{"formula": "beta-boron oxide", "sg": "Cmc2_1, #36", "xc": "r2SCAN+D3(BJ)", "remark": "without LO-TO splitting", "top zone-centre optical mode [cm^-1]": 1262}
{"formula": "CdMgSe2", "sg": "P-4m2, #115", "xc": "HSE06", "theoretical lowest direct bandgap [eV]": 2.473}
{"formula": "GaAcBaO4", "sg": "I4mm, #107", "xc": "r2SCAN", "remark": "doubtful", "linear birefringence (e-ray index minus o-ray index)": 0.025}
{"formula": "Sn2Cu2Ni", "sg": "P-6m2, #187", "case": "+3.6% shear strain between [1-100] and [0001]", "xc": "MACE-MPA-0 (machine-learned potential)", "elastic strain energy [meV per atom]": 1.920, "shear stress [GPa]": 1.024}
{"formula": "PtHf", "sg": "P2_1/m, #11", "xc": "optB86b-vdW", "remark": "doubtful: it includes the strain energy of another functional's geometry", "E_f [eV per atom]": -1.15, "lab value": "PtHf (Cmcm): formation enthalpy -226 kJ/mol (experimental value quoted from Gachon et al.)"}
{"formula": "Hg3As2I2", "sg": "C2/m, #12", "case": "at 2 GPa", "xc": "MACE-MPA-0+D3(BJ) (machine-learned potential)", "volume per atom [Å³ per atom]": 28.7}
{"formula": "Sc4O4IBr3", "sg": "Cm, #8", "xc": "r2SCAN+D3(BJ)", "crystallographic density Dx [g/cm³]": 4.115, "mean nearest-neighbour (NN) spacing [angstrom]": 2.349, "a [angstrom]": 18.50, "b lattice parameter [angstrom]": 3.771, "c lattice constant [angstrom]": 7.084, "conventional-cell β [degrees]": 94.53}
{"formula": "InAuNi", "sg": "Imma, #74", "case": "+3% uniaxial strain along [010], other dimensions held", "xc": "r2SCAN", "density of states within about 0.2 eV of the Fermi energy [states/eV per atom]": 0.406, "elastic strain energy [meV per atom]": 6.611, "longitudinal stress in uniaxial tension (+) or compression (−) [GPa]": 3.799}
{"formula": "Al3Pt2", "sg": "I4/mmm, #139", "case": "on the lattice of Ru2Al3", "xc": "PET-MAD-S 1.6 (machine-learned potential)", "minimum optical phonon frequency ω_min at the Γ point (imaginary modes negative) [cm^-1]": 84.36}
{"formula": "Cu2Sb", "sg": "Fm-3m", "case": "on the lattice of Rh2Sb", "xc": "r2SCAN+D3(BJ)-ATM", "density of states within about 0.2 eV of the Fermi energy [states/eV per atom]": 0.353, "mean Fermi speed [10⁵ m/s]": 9.540}
{"formula": "Zr3C2P", "sg": "P6_3/mmc, #194", "xc": "PBEsol", "intrinsic resistivity at 300 K [uOhm cm]": 25.4}
{"formula": "B2 iron monosilicide", "xc": "LDA", "remark": "without LO-TO splitting", "top zone-centre optical mode [cm^-1]": 334, "lab value": "FeSi (cubic B20, P213): highest zone-centre phonon 454 cm⁻¹ (single crystal, 4 K, far-infrared reflectivity)"}
{"formula": "Mg2V2O7", "sg": "C2/m", "case": "-1.5% biaxial strain in the (100) plane", "xc": "EV93", "ε∞ (isotropic average)": 4.082, "n_avg (long-wavelength limit, mean over directions)": 2.020}
{"formula": "Li2SiS3", "sg": "Imm2, #44", "xc": "PBEsol", "remark": "without LO-TO splitting", "top zone-centre optical mode [cm^-1]": 591}
{"formula": "Hf6NiGe2", "sg": "P-62m", "xc": "r2SCAN", "minimum optical phonon frequency ω_min at the Γ point (imaginary modes negative) [cm^-1]": 97.62}
{"formula": "SrSnBr6", "sg": "Fm-3m", "xc": "r2SCAN", "remark": "doubtful", "directionally averaged hole effective mass (harmonic mean) [mₑ]": 1.710}
{"formula": "GaCd", "sg": "P-6m2, #187", "case": "on the lattice of MgGa", "xc": "PBEsol", "density of states within about 0.2 eV of the Fermi energy [states/eV per atom]": 0.393, "free-carrier plasma energy averaged over all directions [eV]": 10.53, "Drude plasma frequency for light polarized in the basal plane [eV]": 10.32, "unscreened plasma frequency along c [eV]": 10.92, "orientationally averaged ρλ figure of merit [10⁻¹⁶ Ω m²]": 6.513, "basal-plane ρλ [10⁻¹⁶ Ω m²]": 6.790}
{"formula": "NaBC", "sg": "P6_3/mmc, #194", "case": "+1.5% biaxial strain in the (0001) plane", "xc": "HSE06", "theoretical band gap [eV]": 1.93}
{"formula": "HfTi2Ru3", "sg": "P4/mmm", "xc": "PBEsol", "minimum optical phonon frequency ω_min at the Γ point (imaginary modes negative) [cm^-1]": 91.49}
{"formula": "CoRhP", "sg": "F-43m, #216", "xc": "PBEsol", "density of states within about 0.2 eV of the Fermi energy [states/eV per atom]": 0.427, "mean Fermi speed [10⁵ m/s]": 6.244, "modulus of rigidity (Hill average) [GPa]": 94.26, "VRH Young's modulus [GPa]": 250.9, "C11 [GPa]": 476.4, "C12 [GPa]": 133.2}
{"formula": "Al3Ag", "sg": "P2/c, #13", "xc": "EAM (force field)", "volume per atom [Å³ per atom]": 16.7}
{"formula": "SnAu2Zn", "sg": "Pm, #6", "xc": "HSE06", "theoretical band gap [eV]": 0.00}
{"formula": "Ca4PAsBr2", "sg": "P2/m, #10", "xc": "r2SCAN+SOC", "volume per atom [Å³ per atom]": 27.7}
{"formula": "PbBaI", "sg": "R-3m, #166", "xc": "HSE06+D3(BJ)", "remark": "doubtful: it includes the strain energy of another functional's geometry", "E_f [eV per atom]": -1.40}
{"formula": "In3AlP3Sb", "sg": "Pm, #6", "case": "+2.4% uniaxial strain along [100], other dimensions held", "xc": "PBE0", "theoretical band gap [eV]": 1.31}
{"formula": "YCuTe2", "sg": "R3m, #160", "case": "on the lattice of CuInTe2", "xc": "GW (G0W0 from r2SCAN)", "theoretical band gap [eV]": 0.61, "lab value": "unstrained YCuTe2 (low-temperature trigonal, P-3m1): band gap 0.6 eV (ceramic)"}
{"formula": "strontium peroxide", "sg": "Cmcm, #63", "case": "+1.5% uniaxial strain along [001]", "xc": "PET-MAD-S 1.6 (machine-learned potential)", "remark": "doubtful: it relaxed to a cell whose proportions differ from the given one's by over 8%", "volume per atom [Å³ per atom]": 17.3, "lab value": "unstrained SrO2 (I4/mmm): volume 13.76 Å³/atom (diffraction)"}
{"formula": "CuAl2Se3Br", "sg": "Cm", "xc": "r2SCAN", "average distance from the Br site to its 2 nearest neighbors [angstrom]": 2.429}
{"formula": "Ba3PtN", "sg": "Pm-3m", "xc": "optB88-vdW", "E_f [eV per atom]": -0.52}
{"formula": "ScRbS2", "sg": "P6_3/mmc, #194", "xc": "HSE06", "theoretical band gap [eV]": 2.85}
{"formula": "Ga5Hf3", "sg": "Pmmm, #47", "xc": "PBEsol", "E_f [eV per atom]": -0.49}
{"formula": "zinc-blende beryllium selenide", "sg": "F-43m, #216", "xc": "PET-OMAD-S (machine-learned potential)", "modulus of rigidity (Hill average) [GPa]": 51.32, "VRH Young's modulus [GPa]": 125.6, "C11 [GPa]": 124.0, "C12 [GPa]": 51.49, "C44 [GPa]": 64.80, "maximum zone-centre vibrational frequency of the computational cell [cm^-1]": 601.7}